Simulation summary

Compound, Symmetry, System, Method, Remark, Result, observed
Mg3Al4, C2/m, "+2% biaxial strain in (001), no Poisson relaxation", PBE, -, density of states at the Fermi level 0.372 states/eV per atom, -
rocksalt hafnium(IV) carbide, -, -, PBE, -, volume per atom 13 Å³/atom, -
CuO, P4/nmm, -, LDA (VWN), -, electronic DOS in a window of about ±0.4 eV centered on the Fermi energy 0.486 states/eV per atom, -
CuPt-ordered In0.5Ga0.5Sb, R3m, "+2.4% biaxial strain in (0001), no Poisson relaxation", PET-OMat-S (machine-learned potential), without LO-TO splitting, ω_max(Γ) 183 cm-1, -
MgZn2S2Se, P3m1, at 1 GPa, PBEsol, -, volume per atom 21 Å³/atom, -
ordered In0.4Al0.6P0.6As0.4, R3m, +1.6% (0001) biaxial strain, RPBE, -, volume per atom 26 Å³/atom, -
Cd4SSeTe2, Pm, -, PBEsol, -, modulus of rigidity (Hill average) 14.25 GPa; Young's modulus (Voigt–Reuss–Hill average) 38.84 GPa; Poisson's ratio (Hill) 0.363; longitudinal acoustic velocity (polycrystalline average) 3.436 km s⁻¹; polycrystalline transverse sound velocity 1.595 km s⁻¹; elastic-constant Debye temperature T_D 171.7 K, -
Pt2Si, P63/mmc, at 12 GPa, r2SCAN+rVV10, -, volume per atom 14 Å³/atom, Pt2Si (I4/mmm) at ambient pressure: volume = 15.49 Å³/atom (diffraction)